{"compound": "AsFe₂Li₂P", "space_group": "P4mm, no. 99", "system": "selenium-for-phosphorus substitution (Se_P), sublattice concentration 1/4", "method": "MACE-MPA-0 (machine-learned potential)", "ΔE_sub [eV]": 0.2}
{"compound": "aluminum antimonide", "system": "(110) surface, 8.7 Å thick", "method": "PET-MAD-S 1.6 (machine-learned potential)", "γ_surf [J/m²]": 0.7}
{"compound": "fcc titanium", "system": "(001) surface, 10.3 Å thick", "method": "DFT-PBE", "WF [eV]": 4.0, "expt.": "Ti (P63/mmc): work function = 4.1 eV (photoelectric)"}
{"compound": "CoNi2Si6", "space_group": "Immm", "method": "DFT-PBE", "density of states N(E) averaged over approximately E_F ± 0.2 eV [states/eV per atom]": 0.166}
{"compound": "Ge2Si3", "space_group": "C2/m", "system": "(100) surface, 9.8 Å film, hydrogen-capped", "method": "RPBE", "theoretical lowest direct band-gap energy E_dir [eV]": 1.118}
{"compound": "AgAuBi₂K₄", "space_group": "C2/m, no. 12", "method": "DFT (LDA)", "electron effective mass m* [m_e]": 0.36}
{"compound": "AuSe₄Zr₂", "space_group": "Fd3̄m, no. 227", "method": "DFT-PBEsol", "crystallographic density D_x [g/cm³]": 6.839, "avg. NN distance r_NN [Å]": 2.567, "lattice parameter along the a axis [Å]": 11.05, "mean bond length at the Au site for 4-fold coordination [Å]": 2.516}
{"compound": "half-Heusler CdLiP", "space_group": "F4̄3m, no. 216", "method": "PET-OMAD-S+D3(BJ) (machine-learned potential)", "V/N [Å³ per atom]": 18}
{"compound": "AgF₄Li", "space_group": "P2₁/c, no. 14", "system": "(001) surface, 8.1 Å thick", "method": "r2SCAN+SOC", "remark": "doubtful: it includes the strain energy of another functional's geometry", "γ_surf [J/m²]": 0.2}
{"compound": "Ag₃Cd", "space_group": "P6₃/mmc, no. 194", "system": "(0001) surface, 4.8 Å thick", "method": "DFT-PBEsol", "avg. NN distance r_NN [Å]": 2.871, "film thickness t from the outermost nuclear positions [Å]": 2.515, "closest atom–atom distance [Å]": 2.863}
{"compound": "β1-NiZn", "space_group": "P4/mmm, no. 123", "system": "(110) surface, 5.7 Å thick", "method": "RPBE", "WF [eV]": 4.4}
{"compound": "Mo₃Se₄Te₂", "system": "2D sheet", "method": "DFT-PBE", "theoretical band-gap energy [eV]": 1.3}
{"compound": "C54 TiSi2", "space_group": "Fddd", "system": "(001) surface, 17.0 Å film", "method": "DFT-PBE", "remark": "doubtful: it includes the strain energy of another functional's geometry", "γ_surf [J/m²]": 1.9}
{"compound": "GeSiW", "space_group": "I4mm, no. 107", "system": "(110) surface, 7.0 Å thick", "method": "DFT-PBE", "density of states N(E) averaged over approximately E_F ± 0.2 eV [states/eV per atom]": 0.657}
{"compound": "TiWCo4", "space_group": "P-6m2", "method": "DFT-PBE", "V/N [Å³ per atom]": 12}
{"compound": "MoSi₆W₂", "space_group": "C222, no. 21", "system": "neutral tungsten vacancy defect (Vac_W), 36-atom simulation cell, with respect to the elemental phases", "method": "DFT-PBEsol", "remark": "doubtful: it includes the strain energy of another functional's geometry", "formation energy E_f [eV]": 2.6}
{"compound": "Ir₂MoO₁₀W", "space_group": "Cm, no. 8", "method": "DFT-PBEsol", "enthalpy of formation [eV atom⁻¹]": -1.4}
{"compound": "A15 vanadium-gallium", "system": "zinc-for-gallium substitution (Zn_Ga), sublattice concentration 1/8", "method": "DFT-PBE", "highest spin magnetic moment among all atomic sites [μ_B]": 0.000}
{"compound": "Mg₃O₈Zn₅", "space_group": "Pm, no. 6", "system": "gallium-for-zinc substitution (Ga_Zn) (site 5 of 5), x_Ga = 20%", "method": "DFT (r2SCAN)", "theoretical largest energy gap near the Fermi level [eV]": 1.374, "theoretical occupied-unoccupied gap [eV]": 0.000}
{"compound": "sulfur", "space_group": "Pm3̄m, no. 221", "system": "(112̄0) surface, 12.5 Å thick", "method": "DFT-PBEsol", "WF [eV]": 5.2, "expt.": "S (Fddd): work function = 5.4 eV"}
{"compound": "orthorhombic perovskite strontium zirconate", "space_group": "Pnma, no. 62", "system": "(001) surface, 8.6 Å thick", "method": "DFT-PBEsol", "IP [eV]": 5.8}
{"compound": "MnPV", "space_group": "P4/nmm, no. 129", "system": "(100) surface, 8.7 Å thick", "method": "revPBE", "remark": "doubtful", "density of states N(E) averaged over approximately E_F ± 0.2 eV [states/eV per atom]": 0.834, "electron spin polarization in an energy window around E_F [%]": -9.47, "highest spin magnetic moment among all atomic sites [μ_B]": 3.202}
{"compound": "CdZnSe2", "space_group": "R3m", "method": "DFT (LDA)", "enthalpy of formation [eV atom⁻¹]": -0.6}
{"compound": "BiSb₃Te₆", "space_group": "Pm, no. 6", "system": "2D sheet, 2-layer-thick film", "method": "hybrid DFT (HSE06)", "theoretical lowest direct band-gap energy E_dir [eV]": 0.685, "expt.": "bulk BiSb3Te6 (alloy, R-3m): band gap = 0.17 eV (FTIR absorption edge)"}